rock-salt PbTe (Fm-3m) by MS2 -> speed of sound (longitudinal, polycrystalline) 3.102 km/s, polycrystalline transverse sound velocity 1.815 km/s, Debye temperature from elastic wave velocities 186.3 K; vs lab value: longitudinal speed of sound = 2910 m/s (300 K, ultrasonic pulse-echo), transverse speed of sound = 1600 m/s (NaCl type), Debye temperature = 168 K (rocksalt, single crystal, calorimetric, thermal relaxation calorimetry)
Sr₂TiCoO₆ (P4/mmm), +3% [001] uniaxial strain by LDA (remark: doubtful: the k-mesh, or the interpolation on it, may be too coarse) -> highest spin moment of any atom 1.268 μ_B
Mn₃AlSi (Pm-3m), at 10 gigapascals by MACE-MPA-0 (machine-learned potential) -> average volume per atom 14.7 Å³ per atom
ordered Sn₀.₅Si₀.₅C (P-6m2), lattice parameters set to GeSiC₂ values by LDA -> lowest q = 0 optical phonon frequency ν_opt (minus sign if imaginary) -391.1 cm^-1
ordered In₀.₆₂₅Ga₀.₃₇₅Se₀.₆₂₅S₀.₃₇₅ (Pm) by r2SCAN+D3(BJ) -> E_form -0.68 eV per atom
Pb₂RuSnO₆ (I4/m) by PBEsol -> average volume per atom 12.8 Å³ per atom
Ga₂AlAs₂Sb (Imm2) by LDA -> average volume per atom 24.1 Å³ per atom
RuCo₄Cu (C2/m), +2.4% [100] uniaxial strain by PBE -> DOS near EF (about ±0.2 eV) 1.274 states/eV per atom, near-EF spin polarization -34.88 %, highest spin moment of any atom 1.565 μ_B, total energy per atom referenced to zero strain 5.664 meV atom⁻¹, σ_uniaxial (tensile > 0) 6.251 GPa
Bi2Te3 (R-3m), +1% biaxial strain in the (0001) plane, other dimensions held by GW (G₀W₀@PBE) -> computed energy gap 0.45 eV; vs lab value: unstrained Bi2Te3 (rhombohedral tetradymite, R-3m): band gap = 0.17 eV
spherocobaltite (CoCO₃), -1.5% [0001] uniaxial strain by PBE (remark: without LO-TO splitting) -> highest-frequency Γ mode without LO–TO splitting 1337 cm^-1
Sr₂ZrOsO₆ (P4/mmm) by PBEsol -> average volume per atom 13.0 Å³ per atom
ordered In₀.₄Al₀.₆P₀.₄As₀.₆ (R3m), -1.5% biaxial strain parallel to (11-20) by PBEsol -> lattice parameter c 49.12 Å, density 4.238 g cm⁻³, mean nearest-neighbor separation 2.418 Å, minimum first-shell coordination distance d_min of Al 2.337 Å, longest Al bond length in the first coordination shell 2.472 Å, ε⊥ (normal to the (11-20) plane) 1.090 %
ZrMo₃Fe₃Sn₆ (Cmm2) by PET-OMat-S (machine-learned potential) -> E_form -0.02 eV per atom
Ti₂Te₃ (P-31c), +1.6% [0001] uniaxial strain by PET-OMat-S (machine-learned potential) -> average volume per atom 25.8 Å³ per atom
In7As3Sb4 (Cm) by PET-OMAD-S (machine-learned potential) -> E_form -0.11 eV per atom
DyLaRu₆C₄ (P6/mmm) by PBE -> cell length a 5.528 Å, lattice parameter c 5.816 Å, density 10.31 g cm⁻³, mean nearest-neighbor separation 2.275 Å, minimum first-shell coordination distance d_min of C 2.141 Å, longest C bond length in the first coordination shell 2.176 Å
ordered In₀.₅Ga₀.₅Sb (Cm), P1 ordered phase by MACE-MPA-0 (machine-learned potential) -> bulk modulus K 45 GPa
cotunnite-type CaH₂ by SevenNet-0 (machine-learned potential) -> average volume per atom 11.9 Å³ per atom; vs lab value: volume = 12.25 Å³/atom (150 K, diffraction)
ZrS₂ (P4₂/nmc) by MACE-MPA-0 (machine-learned potential) -> average volume per atom 21.0 Å³ per atom
Hf₃Te₄ (R-3m), -0.75% biaxial strain parallel to (0001) by PBE+D3(BJ) -> average volume per atom 26.5 Å³ per atom
InGa2Al3P6 (Pm) by HSE06@PBE -> computed energy gap 2.20 eV
SnSi7 (Pm), -1.5% biaxial strain in the (001) plane by PBE -> cell length a 7.818 Å, lattice constant b 3.904 Å, lattice parameter c 12.00 Å, density 3.023 g cm⁻³, mean nearest-neighbor separation 2.380 Å, minimum first-shell coordination distance d_min of Sn 2.535 Å
TiO₂ (P3₂21), +1.5% biaxial strain parallel to (0001) by LDA -> average electron effective mass 1.61 mₑ; vs lab value: unstrained TiO2 (anatase, I41/amd): electron mass = 1 m_e (smallest effective mass, slightly oxygen-deficient)
ordered In₀.₅Ga₀.₅Te (R-3m) by PBEsol -> average volume per atom 26.8 Å³ per atom